{"compound": "trigonal Sn3S2Se4", "space_group": "P3m1", "method": "PET-MAD-S 1.6+D3(BJ) (machine-learned potential)", "E_f [eV atom⁻¹]": -0.5}
{"compound": "rhombohedral BaCoZnAl", "space_group": "R3m", "method": "DFT (PBEsol)", "average DOS within approximately ±0.2 eV of the Fermi level [states/eV per atom]": 0.792, "average v_F [10⁵ m/s]": 3.202}
{"compound": "trigonal Ti3Ta3C4", "space_group": "P3m1", "method": "DFT (r2SCAN)", "atomic volume [Å^3/atom]": 13}
{"compound": "orthorhombic ZrPtSi", "space_group": "Pnma", "system": "uniaxial [100] strain of +2.4%", "method": "DFT (r2SCAN)", "a [Å]": 6.791, "cell parameter along the b axis [Å]": 3.877, "c-axis length [Å]": 7.531, "theoretical density [g/cm³]": 10.53, "mean nearest-neighbor separation [Å]": 2.571, "shortest Pt–X distance (X in the first shell) [Å]": 2.467, "experiment": "ZrPtSi (Pnma): a = 6.597, b = 3.902, c = 7.54 Å (powder XRD, on the paper's own axes)"}
{"compound": "rhombohedral LiYbTe2", "space_group": "R-3m", "method": "hybrid DFT (HSE06)", "remark": "4f levels left out", "calculated electronic band gap [eV]": 1.7}
{"compound": "NbNi6Si", "space_group": "P4/mmm", "method": "PET-OMat-S (machine-learned potential)", "C44 [GPa]": 114.9, "ν_H": 0.324, "polycrystalline longitudinal sound velocity [km/s]": 6.224, "polycrystalline transverse sound velocity [km/s]": 3.178, "Debye temperature derived from elastic moduli [K]": 468.6}
{"compound": "trigonal MgCd3Zn2Se6", "space_group": "P3m1", "method": "hybrid DFT (HSE06)", "E_f [eV atom⁻¹]": -0.9}
{"compound": "orthorhombic Pd4AuCuSn2", "space_group": "Pmmm", "system": "(001)-plane biaxial strain: -1.5%", "method": "PET-OMat-S (machine-learned potential)", "lowest optical-branch frequency at the BZ center (negative for an imaginary mode) [cm⁻¹]": 46.39}